Computed values

Task: estimate the PET-OMat-S (machine-learned potential) result for TiPrO3 (space group R-3c) (under biaxial strain of +1% in the (0001) plane).
Answer: volume 12.5 A^3/atom

Task: estimate the PBEsol+U result for VTiO4 (space group I-4m2) (under biaxial strain of +1% in the (110) plane).
Answer: average DOS within approximately ±0.2 eV of the Fermi level 0.540 states/eV per atom, spin polarization near the Fermi level 100 % and largest local magnetic moment (spin contribution) 1.116 μB

Task: estimate the LDA (VWN) result for Ni2FeMn (space group Pmmm).
Answer: magnetic moment per atom 0.00 μB per atom

Task: estimate the MACE-MPA-0 (machine-learned potential) result for Cu2ZnHfSe4 (space group I-4) (-1% uniaxial strain along [001]).
Answer: volume 23.6 A^3/atom

Q: What does PBEsol give for Sn3Ge7 (space group R3m) (+2.25% biaxial strain in the (0001) plane)?
A: The average DOS within approximately ±0.2 eV of the Fermi level is 0.111 states/eV per atom, the energy difference ΔE with respect to the unstrained lattice is 9.626 meV atom⁻¹ and the mean in-plane stress σ_∥ (positive = tensile) is 2.312 GPa.

Q: What does PBEsol give for Si3Sn (space group Fm-3m)?
A: The ρ_calc is 4.795 g/cm^3, the mean nearest-neighbour distance is 2.837 Å, the length of lattice vector a is 6.551 Å and the ⟨d⟩ from the Si site to its 8 NNs is 2.837 Å.

Task: estimate the PET-MAD-S 1.6 (machine-learned potential) result for InAgRbCsBr6 (space group F-43m).
Answer: E_f -1.47 eV/atom

Task: estimate the PBEsol result for La2NCl3 (space group Ibam).
Answer: length of lattice vector a 6.821 Å, lattice constant b 13.69 Å, lattice constant c 6.069 Å, ρ_calc 4.666 g/cm^3, mean nearest-neighbour distance 2.623 Å and shortest Cl–X distance (X in the first shell) 2.880 Å
In experiments on it, a = 13.758, b = 6.922, c = 6.185 Å (on the paper's own axes).